CdS (R3m) by r2SCAN meta-GGA (remark: without LO-TO splitting) => highest-frequency Γ mode without LO–TO splitting 295 cm⁻¹ [lab value: CdS (F-43m): highest zone-centre phonon = 246 cm⁻¹ (film, 4.1 nm, 100 K, in situ resonant Raman)]
rubidium thallium sulfide (RbTlS) (#160) by r2SCAN meta-GGA (remark: without LO-TO splitting) => highest-frequency Γ mode without LO–TO splitting 207 cm⁻¹
molybdenum zinc carbide (Mo2ZnC) (#187) by HSE06 hybrid DFT (remark: without LO-TO splitting) => highest-frequency Γ mode without LO–TO splitting 656 cm⁻¹
tantalum titanium niobium silicide (TaTiNb4Si4) (#83), +0.5% biaxial strain in the (001) plane by r2SCAN meta-GGA (remark: without LO-TO splitting) => highest-frequency Γ mode without LO–TO splitting 478 cm⁻¹
Na2MgGeTe4 (#82) by r2SCAN meta-GGA (remark: doubtful: it relaxed to a cell whose proportions differ from the given one's by over 8%; without LO-TO splitting) => highest-frequency Γ mode without LO–TO splitting 269 cm⁻¹
Mo-Pt compound MoPt2 (#71), -1.5% uniaxial strain along [100], other dimensions held by PET-OMat-S (machine-learned potential) (remark: without LO-TO splitting) => highest-frequency Γ mode without LO–TO splitting 186 cm⁻¹
β-molybdenum monoboride by rev-vdW-DF2 (remark: without LO-TO splitting) => highest-frequency Γ mode without LO–TO splitting 669 cm⁻¹
Au5Ag (Cmmm), +0.5% uniaxial strain along [010] by GGA-PBEsol (remark: without LO-TO splitting) => highest-frequency Γ mode without LO–TO splitting 158 cm⁻¹
SrB2O4 (strontium metaborate) (#66), on the lattice of CaB2O4 by GGA-PBEsol (remark: without LO-TO splitting) => highest-frequency Γ mode without LO–TO splitting 1256 cm⁻¹
GeSi6C (#156) by GGA-PBEsol (remark: without LO-TO splitting) => highest-frequency Γ mode without LO–TO splitting 630 cm⁻¹
SnWSSe3 (#156), on the lattice of TiWSSe3 by rVV10 (remark: without LO-TO splitting) => highest-frequency Γ mode without LO–TO splitting 344 cm⁻¹
BaSrPb4Te6 (C2/m), -2.4% uniaxial strain along [010] by GGA-PBEsol (remark: without LO-TO splitting) => highest-frequency Γ mode without LO–TO splitting 146 cm⁻¹
AuPt (P-6m2) by N12 (remark: without LO-TO splitting) => highest-frequency Γ mode without LO–TO splitting 126 cm⁻¹
zirconium molybdenum silicide (ZrMoSi2) (#11) by HSE06 hybrid DFT (remark: without LO-TO splitting) => highest-frequency Γ mode without LO–TO splitting 449 cm⁻¹
Ti-Ru-Pt compound TiRu4Pt (#216) by r2SCAN meta-GGA (remark: without LO-TO splitting) => highest-frequency Γ mode without LO–TO splitting 336 cm⁻¹
CdB2PbO6 (#148) by r2SCAN meta-GGA (remark: without LO-TO splitting) => highest-frequency Γ mode without LO–TO splitting 1223 cm⁻¹
LaAuSn (P63mc), +2% biaxial strain in the (0001) plane, other dimensions held by PET-OMat-S (machine-learned potential) (remark: without LO-TO splitting) => highest-frequency Γ mode without LO–TO splitting 136 cm⁻¹
Zr-Mo-W compound Zr6MoW3 (#38) by r2SCAN meta-GGA (remark: without LO-TO splitting) => highest-frequency Γ mode without LO–TO splitting 213 cm⁻¹
Ir-Rh-Zn-Ga compound IrRhZnGa (#216), -3% biaxial strain in the (110) plane by r2SCAN meta-GGA (remark: without LO-TO splitting) => highest-frequency Γ mode without LO–TO splitting 266 cm⁻¹
magnesium niobium oxide (Mg3Nb2O8) (#166) by r2SCAN meta-GGA (remark: without LO-TO splitting) => highest-frequency Γ mode without LO–TO splitting 864 cm⁻¹
Ti-Ni compound Ti2Ni (#139), -1.2% biaxial strain in the (001) plane by DFT-LDA (remark: without LO-TO splitting) => highest-frequency Γ mode without LO–TO splitting 333 cm⁻¹
La-Au-Zn compound La2AuZn (#6) by MACE-MPA-0 (machine-learned potential) (remark: doubtful; without LO-TO splitting) => highest-frequency Γ mode without LO–TO splitting 126 cm⁻¹
half-Heusler TaIrGe by PET-MAD-S 1.6 (machine-learned potential) (remark: without LO-TO splitting) => highest-frequency Γ mode without LO–TO splitting 212 cm⁻¹
Si5GeSn4 (#119), at 4 GPa by GGA-PBEsol (remark: without LO-TO splitting) => highest-frequency Γ mode without LO–TO splitting 380 cm⁻¹